* ordered Sc0.5In0.5N in R-3m, rhombohedral: PET-OMat-S (machine-learned potential) lowest optical phonon frequency at Γ (imaginary shown as negative) 96.44 cm⁻¹, direction-averaged lattice contribution to the thermal conductivity at room temperature 7.209 W/mK, lattice thermal conductivity κ_⊥ (normal to c) at room temperature 8.335 W/mK, c-axis component of the lattice thermal conductivity tensor at room temperature 4.956 W/mK, Tr(κ_L)/3 at room temperature with zero isotopic mass variance 7.212 W/mK
* Heusler LiPd2Ge in Fm-3m, cubic: PET-OMAD-S (machine-learned potential) (remark: without LO-TO splitting) highest optical phonon frequency at Γ 411 cm⁻¹
* aluminum nitride: PBEsol on HSE06 bands+SOC direction-averaged μ_e at room temperature 792.6 cm2/V·s, basal-plane electron mobility at room temperature 917.2 cm2/V·s, electron mobility along the c axis at room temperature 543.4 cm2/V·s, 300 K hole mobility μ_p, avg. over crystal directions 69.64 cm2/V·s, 300 K ab-plane hole mobility μ_h 26.87 cm2/V·s, c-axis μ_p at room temperature 155.2 cm2/V·s; vs experiment: electron mobility = 426 cm²/(V s), hole mobility = 14 cm²/(V s) (wurtzite, highest value), hole mobility = 14 cm²/(V s) (298 K)
* chalcopyrite copper aluminum telluride: PET-OMAD-S (machine-learned potential) mean atomic volume 27 Å3/atom
* Sn2CuIn in P-6m2, hexagonal: r²SCAN density of electronic states g(E) within roughly 0.2 eV on either side of the Fermi level 0.394 states/eV per atom, unscreened plasma energy averaged over polarisation directions 7.864 eV, basal-plane Drude plasma energy ħω_p 8.199 eV, Drude plasma frequency for light polarized along c 7.148 eV, ⟨ρλ⟩ (orientational average) 9.735 10⁻¹⁶ Ω m², ρλ figure of merit for basal-plane transport 9.285 10⁻¹⁶ Ω m²
* YNiSb in F-43m, cubic, -1.5% uniaxial strain along [001]: PBEsol E_strain 2.933 meV per atom, applied uniaxial stress (σ > 0 for tension) -3.014 GPa
* Ag in Fm-3m: PBEsol maximum zone-centre phonon frequency ω_max of the modelled cell 175.0 cm⁻¹, Poisson's ratio (Voigt–Reuss–Hill average) 0.364, longitudinal sound velocity v_l (polycrystalline) 3.920 km/s, polycrystalline transverse sound velocity 1.812 km/s, Debye temperature from elastic constants 238.0 K; vs experiment: Poisson's ratio = 0.367 (293 K, isotropic aggregate), longitudinal speed of sound = 3.65 km/s (isotropic), transverse speed of sound = 1.61 km/s (polycrystal, 295 K), Debye temperature = 215 K (fcc, 298 K)
* scheelite-type NaO4Re: PET-OMAD-S (machine-learned potential) lowest optical phonon frequency at Γ (imaginary shown as negative) 71.16 cm⁻¹
* HfTiNbN3 in I4mm: MACE-MPA-0 (machine-learned potential) (remark: without LO-TO splitting) highest optical phonon frequency at Γ 564 cm⁻¹
* ordered Cd0.5Zn0.5S in P-4m2, tetragonal: PET-OMAD-S (machine-learned potential) mean atomic volume 22 Å3/atom
* cadmium telluride: PBE hole eff. mass (directional harmonic avg.) 0.133 m0; vs experiment: hole mass = 0.66 m_e (zincblende, 77 K)
* RbO3I in R3m, rhombohedral: SevenNet-l3i5+D3(BJ) (machine-learned potential) heat of formation -1.1 eV per atom
* PtAg in P4/mmm, tetragonal, on the lattice of PtZn: PBEsol ab-plane electron-phonon resistivity at room temperature 4.033 μΩ-cm, e-ph resistivity at room temperature (I ∥ c) 3.627 μΩ-cm, electron-phonon mass enhancement parameter λ 0.205, mean free path of electrons at room temperature 26.82 nm
* ZrTaCN in P4/mmm: LDA mean atomic volume 11 Å3/atom
* body-centered cubic metallic lithium, -1.5% biaxial strain in the (001) plane: PBEsol ab-plane electron-phonon resistivity at room temperature 11.34 μΩ-cm, e-ph resistivity at room temperature (I ∥ c) 10.72 μΩ-cm, electron-phonon mass enhancement parameter λ 0.465, mean free path of electrons at room temperature 11.32 nm; vs experiment: unstrained Li (Im-3m): resistivity = 8.55 μΩ cm (273 K, conductivity); unstrained Li (bcc, Im-3m): resistivity = 8.55 μΩ cm (273 K); unstrained Li (phase not stated): electron–phonon coupling constant = 0.45 (point-contact (transport-like) lambda, free-electron model, point-contact spectroscopy)
* calcium cyanamide in R-3m, rhombohedral, +1.5% biaxial strain in the (0001) plane: PET-MAD-S 1.6 (machine-learned potential) mean atomic volume 15 Å3/atom; vs experiment: unstrained CaCN2 (R-3m): volume = 14.54 Å³/atom (diffraction)